Computed values

MACE-MPA-0 (machine-learned potential) predicts that MgCdZn5O7 (space group R3m) has an isotropic shear modulus μ (Hill approximation) of 36.64 GPa, a Young's modulus (Voigt–Reuss–Hill average) of 99.56 GPa, an elastic modulus C11 of 179.0 GPa, an elastic modulus C12 of 87.32 GPa, an elastic modulus C13 of 79.39 GPa and an elastic modulus C33 of 208.6 GPa.
DD-r2SCANH+SOC gives MgZn2AsClI2 (space group Pm) a computed lowest direct band-gap energy E_dir of 3.363 eV.
DFT (PBEsol) gives Ta2Ni (space group Fmmm) a V/N of 15.1 Å^3/atom. In experiments on Ta2Ni (I4/mcm), the volume is 15.69 Å³/atom (diffraction).
DFT (PBEsol) gives BeHgCdS3 (space group Imm2) (remark: without LO-TO splitting) a highest optical phonon frequency at Γ of 514 cm⁻¹.
SevenNet-l3i5 (machine-learned potential) predicts that ordered Mg0.75Hg0.25O (space group P4/mmm) (remark: without LO-TO splitting) has a highest optical phonon frequency at Γ of 545 cm⁻¹.
HSEsol gives BaMnP (space group P4/nmm) (remark: doubtful: it relaxed to a cell whose proportions differ from the given one's by over 8%) a net spin moment of 1.34 μB per atom.
B3LYP predicts that SrB2O4 (space group Cccm) has a computed lowest direct band-gap energy E_dir of 6.882 eV, an isotropic shear modulus μ (Hill approximation) of 55.40 GPa, a Young's modulus (Voigt–Reuss–Hill average) of 139.6 GPa, a Poisson's ratio (Hill) of 0.260, a longitudinal sound speed in the polycrystalline material of 6.777 km s⁻¹ and a vt (polycrystal) of 3.859 km s⁻¹.
MS0 gives Zr2WNi (space group P4/mmm) a near-Fermi-level density of states (DOS, window half-width ≈ 0.2 eV) of 0.833 states/eV per atom and an average Fermi velocity of 3.773 10⁵ m/s.
rev-vdW-DF2 gives As2S2Se (space group R3m) (remark: without LO-TO splitting) a highest optical phonon frequency at Γ of 303 cm⁻¹.
HISS gives CaCoOS (space group Cmc2_1) (applied [010]–[100] shear of +3%) a net spin moment of 0.00 μB per atom.
MN12-SX predicts that CaBe2PAs (space group I4mm) (fixed SrBe2PAs cell) has a computed lowest direct band-gap energy E_dir of 1.505 eV.
PET-MAD-S 1.6 (machine-learned potential) gives Na2HPS4 (space group P1) a compression modulus of 15 GPa.
SOGGA predicts that LiAlO2 (space group R-3m) has a V/N of 9.7 Å^3/atom. Experimentally, LiAlO2 (P41212) has a volume of 10.52 Å³/atom (diffraction).
r2SCAN meta-GGA gives α-quartz GeO2 (space group P3_121) a lowest ω_opt(Γ) (< 0 if imaginary) of 121.1 cm⁻¹, an average high-frequency dielectric constant of 2.949, a long-wavelength refractive index n∞ averaged over polarisation directions of 1.717 and a birefringence (ne − no) of 0.028. As measured, it has a refractive index of 1.735 (quartz) and a size of the birefringence of 0.04 (hexagonal). As measured, GeO2 (P42/mnm) has an electronic permittivity of 4.1 (in the basal plane).
r2SCAN meta-GGA gives LaSbO4 (space group I4_1/a) a lowest ω_opt(Γ) (< 0 if imaginary) of 85.08 cm⁻¹, an average high-frequency dielectric constant of 4.036, a long-wavelength refractive index n∞ averaged over polarisation directions of 2.009 and a birefringence (ne − no) of -0.022.
DD-r2SCANH gives Cu2SnCl6 (space group R3) a computed lowest direct band-gap energy E_dir of 2.805 eV.